DFT-LDA gives PbSi2C3 (P63mc) (remark: doubtful: it includes the strain energy of another functional's geometry) an enthalpy of formation of 0.53 eV atom⁻¹. DFT (PBEsol) predicts that Ta3Zr2NbN3 (Cm) (+0.5% biaxial strain in the (001) plane) has an average DOS within approximately ±0.2 eV of the Fermi level of 0.324 states/eV per atom, an elastic strain energy of 0.953 meV per atom and a mean biaxial stress (tension positive) of 2.216 GPa. DFT (PBEsol) predicts that NbV2N3 (P-3m1) (at the lattice parameters of Ti2NbN3) has an average DOS within approximately ±0.2 eV of the Fermi level of 0.792 states/eV per atom. HSE06@PBE predicts that a nanosheet of SnSiS2Se2 (biaxial strain ε∥ = -1.2%) (remark: doubtful) has an electron affinity (EA) of 5.15 eV. DFT (PBE) gives SnMg2GeO6 (R3) an enthalpy of formation of -2.06 eV atom⁻¹. As measured, AlCaF5 (C2/c) has a volume of 13.09 Å³/atom (diffraction). SevenNet-0 (machine-learned potential) gives α-AlCaF5 (C2/c) a volume of 13.6 Å³ per atom. r2SCAN meta-GGA predicts that Cu6SeS5 (Cm) (biaxially strained by -1.6% in the (010) plane) has a volume of 16.9 Å³ per atom. HSE06@PBE predicts that AlGaIn2O6 (R3) (under uniaxial strain of -1.5% in the [1-100] direction) has a theoretical band-gap energy of 3.79 eV. vdW-DF-cx gives NiPS3 (C2/m) (under uniaxial strain of +1% in the [100] direction) (remark: not the ground state) a magnetic moment per atom of 0.26 μ_B/atom. DFT (PBE) gives a nanosheet of Cr2F3Cl3 (in-plane uniaxial ε = +1.6%, ⊥ shortest lattice translation) (remark: doubtful) a VBM depth below vacuum of 6.31 eV. PBE+D3(BJ) gives Zn2PBr (R3m) (remark: doubtful) a GH of 13.48 GPa, a Hill-averaged Young's modulus of 36.04 GPa, a C11 of 93.31 GPa, a C12 of 51.53 GPa, a C13 of 11.25 GPa and a C33 of 42.29 GPa. r2SCAN meta-GGA predicts that Sn4Cu3Au (C2) (biaxially strained by -1% in the (001) plane) has a unit-cell edge length a of 10.99 Å, a cell parameter along the b axis of 7.222 Å, a c lattice constant of 8.471 Å, a crystallographic density Dx of 9.177 g/cm³, an average nearest-neighbor distance of 2.589 Å and a shortest center-to-vertex distance in the Au coordination polyhedron of 2.600 Å. HSE03 gives SnTi2Ba3O9 (Cmmm) a theoretical minimum direct energy gap of 3.603 eV. Experimentally, Co2NiO4 (Fd-3m) has a saturation moment per atom of 0.214 μB (spinel, 0 K). DFT (PBE) predicts that Co2NiO4 (Fd-3m) has a magnetic moment per atom of 0.29 μ_B/atom. MACE-MPA-0 (machine-learned potential) predicts that WTa2Si6 (C222) has a lowest q = 0 optical phonon frequency ν_opt (minus sign if imaginary) of 130.1 cm-1. DFT-LDA predicts that In2SbBr (P-6m2) has a theoretical band-gap energy of 0.00 eV. DFT (PBE) gives Al3ScLa2O9 (Cmmm) (at 2 GPa) a volume of 10.6 Å³ per atom. r2SCAN meta-GGA gives NbP (I41md) a volume of 15.9 Å³ per atom. r2SCAN meta-GGA predicts that AlW (Cmmm) has an average DOS within approximately ±0.2 eV of the Fermi level of 0.414 states/eV per atom. DFT (PBE) predicts that TaW7 (C2/m) has an average DOS within approximately ±0.2 eV of the Fermi level of 0.393 states/eV per atom. DFT (PBEsol) predicts that CrBe12 (I4/mmm) has an enthalpy of formation of -0.05 eV atom⁻¹. SevenNet-0+D3(BJ) (machine-learned potential) predicts that Sn2SSe3 (P3m1) has a volume of 24.0 Å³ per atom. DFT (PBEsol) gives Cd2SSe (P3m1) a crystallographic density Dx of 5.307 g/cm³, an average nearest-neighbor distance of 2.557 Å, a unit-cell edge length a of 4.205 Å, a c lattice constant of 13.72 Å and a ⟨d⟩ from the Cd site to its 4 NNs of 2.576 Å. GW (G0W0 from PBE) gives NbTaO5 (Pm) (under uniaxial strain of +2% in the [100] direction) a theoretical band-gap energy of 3.20 eV.